DFT results

## rhombohedral YBr₃ (space group R3̄), 2D slab, 4-layer-thick film
r2SCAN+D3(BJ)-ATM results
mean electron effective mass: 1.26 electron masses

## tetragonal VRuAg₂ (space group P4/nmm), (100) slab, 8.8 Å thick film
rev-vdW-DF2 results
density of states within about 0.2 eV of the Fermi level: 0.499 states/eV per atom

## monoclinic NbSn₂Te₄Se₂ (space group C2/m)
r2SCAN+D3(BJ) results
volume: 29.3 Å³ per atom

## cubic ordered Mg₀.₇₅Zn₀.₂₅Se (space group P4̄3m)
PBEsol results
formation energy: -1.07 eV per atom

## monoclinic ordered In₀.₂₅Ga₀.₂₅Al₀.₅N (space group C2/m), (010) slab, 7.5 Å thick film
r²SCAN results
surface energy: 2.40 J/m²

## Y4TaN5 (space group I4)
HSE06 results
calculated band gap: 0.00 eV

## hexagonal MgYPd (space group P6̄2m), (101̄0) slab, 12.8 Å thick film
HSE06 results
calculated band gap: 0.00 eV

## Rh2O3(II)-type Fe₂O₃, (100) slab, 3.4 Å thick film
PBEsol results
net magnetic moment: 1.24 μB per atom

## rhombohedral MgScAu₄Al₂ (space group R3̄m)
r²SCAN results
lattice constant a: 4.558 Å
lattice constant c: 22.85 Å

## alpha-MoO3 (space group Pnma)
GW (G0W0@r2SCAN) results
calculated widest gap near the Fermi level: 3.506 eV
calculated gap between filled and empty levels: 3.506 eV
lab value: band gap = 3.2 eV (orthorhombic alpha-MoO3)

## Ga2Al4AsSb5 (space group P3m1)
DSH results
calculated widest gap near the Fermi level: 0.960 eV
calculated gap between filled and empty levels: 0.960 eV

## CrB-type YSi (space group Cmcm), (001) surface, 11.4 Å film
r²SCAN results
density of states within about 0.2 eV of the Fermi level: 0.441 states/eV per atom

## monoclinic Fe₃PtPd₃Ni₅ (space group Pm), neutral Ni-on-Pd antisite (Ni_Pd) (next to 4 Fe, 3 Ni, 3 Pd and 2 Pt), cell size N_atoms = 24
r2SCAN+rVV10 results
density of states within about 0.4 eV of the Fermi level: 0.634 states/eV per atom
spin polarisation near the Fermi level: -55.54 %
net spin moment of the cell: 30.85 μB
largest spin moment on one atom: 3.423 μB

## AgAlSiS4 (space group I-4)
rMGGAC results
calculated widest gap near the Fermi level: 3.654 eV
calculated gap between filled and empty levels: 3.654 eV

## MgZnGa4O8 (space group R3m), neutral O vacancy (next to 3 Ga and 1 Mg), 28-atom cell, from the pure elements
HSE06 results
formation energy: 4.97 eV

## WMoVSe₆, neutral vacant Se site (Va_Se) (next to 1 V and 2 W) in a sheet, cell size N_atoms = 27
r2SCAN+rVV10 results
net spin moment of the cell: 3 μB
largest spin moment on one atom: 1.448 μB